Simulation summary

monoclinic VO2F (vanadium dioxyfluoride) [P2_1/c], no spin
functional: r2SCAN+U+rVV10
volume: 12.3 Å³ per atom

MoF3 [Pm-3m]
functional: r2SCAN+U+rVV10
volume: 17.2 Å³ per atom
expt.: volume = 14.81 Å³/atom (diffraction)

tetragonal Ni5Pb2Ti [I4/mmm]
functional: r2SCAN
volume: 16.5 Å³ per atom

Mg7Cd8SnSi16P32 [P-4]
functional: r2SCANh
volume: 21.1 Å³ per atom

LiSr4SiS4 [Pban]
functional: r2SCAN
volume: 26.5 Å³ per atom

cubic As4BF4O6Rb [F-43m]
functional: r2SCAN
volume: 17.6 Å³ per atom

tetragonal CdIn2Se4 (cadmium indium selenide) [P4_122]
functional: r2SCAN+rVV10
volume: 26.4 Å³ per atom

rhombohedral Ca3Mg5S8 [R-3m]
functional: r2SCAN
volume: 19.6 Å³ per atom

orthorhombic K2TeO4 (potassium tellurate) [Pnma]
functional: r2SCAN
volume: 19.4 Å³ per atom
expt.: volume = 18.52 Å³/atom (diffraction)

trigonal Mg5N12SrZn12 [P-31m]
functional: HSEsol
volume: 11.1 Å³ per atom

tetragonal AlCd2CuTe4 [I-4]
functional: r2SCAN+rVV10
volume: 30.5 Å³ per atom

rhombohedral CsTe2Ti [R-3m]
functional: r2SCAN+rVV10
volume: 32.9 Å³ per atom

La2Zn4ThO4S5 [I-4m2]
functional: r2SCAN
volume: 19.8 Å³ per atom

cubic PbZrO3 [Pm-3m]
functional: HSE06
volume: 14.3 Å³ per atom
expt.: PbZrO3 (Pbam): volume = 14.25 Å³/atom (300 K, diffraction)

monoclinic As4CdZn [P2_1/c]
functional: HSE06
volume: 25.5 Å³ per atom

tetragonal Be8GeMg7P32Sn16 [P-4]
functional: r2SCANh
volume: 22.2 Å³ per atom

monoclinic Hf3Mo9N16 [P2/m]
functional: r2SCAN
volume: 11.2 Å³ per atom

rhombohedral CaSe8Th2Y2 [R-3m]
functional: r2SCAN+rVV10
volume: 30.3 Å³ per atom

orthorhombic KNaNb2Te4 [Pnnm]
functional: r2SCAN+rVV10
volume: 26.6 Å³ per atom

cubic Al2B6Ni20V [F-43m]
functional: r2SCAN
volume: 9.6 Å³ per atom

tetragonal Ba2LaO6Sc2 [I4/mmm]
functional: r2SCAN
volume: 16.0 Å³ per atom

YCo4Si [Cmmm]
functional: r2SCAN
volume: 13.9 Å³ per atom

tetragonal O3Pb2Ra3 [P4/nmm]
functional: r2SCAN+rVV10
volume: 25.0 Å³ per atom

Ag4Zn2Br7Cl [P-43m]
functional: r2SCAN
volume: 26.1 Å³ per atom